Calculated properties

- CsYHgSe3 (space group Cmcm): PBEsol (remark: without LO-TO splitting) highest optical phonon frequency at Γ 202 cm⁻¹
- SrSnO3 (space group Cmcm): PBEsol (remark: without LO-TO splitting) highest optical phonon frequency at Γ 654 cm⁻¹
- C2HgN2 (space group I-42d), at 1.5 GPa: r2SCAN+D3(BJ) (remark: without LO-TO splitting) highest optical phonon frequency at Γ 2274 cm⁻¹ [measured: C2HgN2 (I-42d) at ambient pressure: highest zone-centre phonon 2194 cm⁻¹ (infrared spectroscopy)]
- Ba2Au (space group P-3m1): PET-OMat-S (machine-learned potential) (remark: without LO-TO splitting) highest optical phonon frequency at Γ 84 cm⁻¹
- Cs2AuGaH6 (space group Cm): HSE06 (remark: doubtful: it relaxed to a cell whose proportions differ from the given one's by over 8%; without LO-TO splitting) highest optical phonon frequency at Γ 2060 cm⁻¹
- MnFe2 (space group Cmcm), +2.4% (100) biaxial strain: r2SCAN (remark: without LO-TO splitting) highest optical phonon frequency at Γ 295 cm⁻¹
- Ge3SeTe2 (space group P3m1): LDA (remark: without LO-TO splitting) highest optical phonon frequency at Γ 190 cm⁻¹
- SnSi3 (space group P-4m2), at 0.5 GPa: r2SCAN (remark: without LO-TO splitting) highest optical phonon frequency at Γ 462 cm⁻¹
- Sc2AlN (space group P63/mmc): HSE06 (remark: without LO-TO splitting) highest optical phonon frequency at Γ 469 cm⁻¹
- Sc2PN (space group P4/mmm): r2SCAN (remark: without LO-TO splitting) highest optical phonon frequency at Γ 446 cm⁻¹
- Mg2BN2Cl (space group C2/c), fixed Mg2BN2Br cell: r2SCAN (remark: without LO-TO splitting) highest optical phonon frequency at Γ 1730 cm⁻¹
- TiV2C (space group Cmcm): PBEsol (remark: without LO-TO splitting) highest optical phonon frequency at Γ 552 cm⁻¹
- La4PAsBiSb (space group P2/m): MACE-MPA-0 (machine-learned potential) (remark: without LO-TO splitting) highest optical phonon frequency at Γ 199 cm⁻¹
- Pt5Ag3 (space group R-3m): EAM (force field) (remark: without LO-TO splitting) highest optical phonon frequency at Γ 229 cm⁻¹
- A15 Cr3Pt: MACE-MPA-0 (machine-learned potential) (remark: without LO-TO splitting) highest optical phonon frequency at Γ 206 cm⁻¹
- ceria (CeO2) (space group Fm-3m), -3% biaxial strain in the (110) plane: r2SCAN (remark: without LO-TO splitting) highest optical phonon frequency at Γ 490 cm⁻¹ [measured: unstrained CeO2 (fluorite, Fm-3m): highest zone-centre phonon 465 cm⁻¹]
- CaZrB4 (space group P6/mmm): PBEsol (remark: without LO-TO splitting) highest optical phonon frequency at Γ 752 cm⁻¹
- Zn3HgS2Se2 (space group R3m): PBEsol (remark: without LO-TO splitting) highest optical phonon frequency at Γ 322 cm⁻¹
- Ti2AlC (space group R-3m): HSE06 (remark: without LO-TO splitting) highest optical phonon frequency at Γ 673 cm⁻¹
- Co2B (space group I4/mcm), at 8 GPa: r2SCAN (remark: without LO-TO splitting) highest optical phonon frequency at Γ 554 cm⁻¹
- MgPt2In (space group I4/mmm), -1.5% biaxial strain in the (001) plane: HSE06 (remark: without LO-TO splitting) highest optical phonon frequency at Γ 297 cm⁻¹
- GaAl3P2Sb2 (space group Cm): r2SCAN (remark: without LO-TO splitting) highest optical phonon frequency at Γ 425 cm⁻¹
- tetragonal gamma-LiAlO2: PBEsol (remark: without LO-TO splitting) highest optical phonon frequency at Γ 824 cm⁻¹
- LuO2 (space group P-1): PET-OMAD-S (machine-learned potential) (remark: without LO-TO splitting) highest optical phonon frequency at Γ 1023 cm⁻¹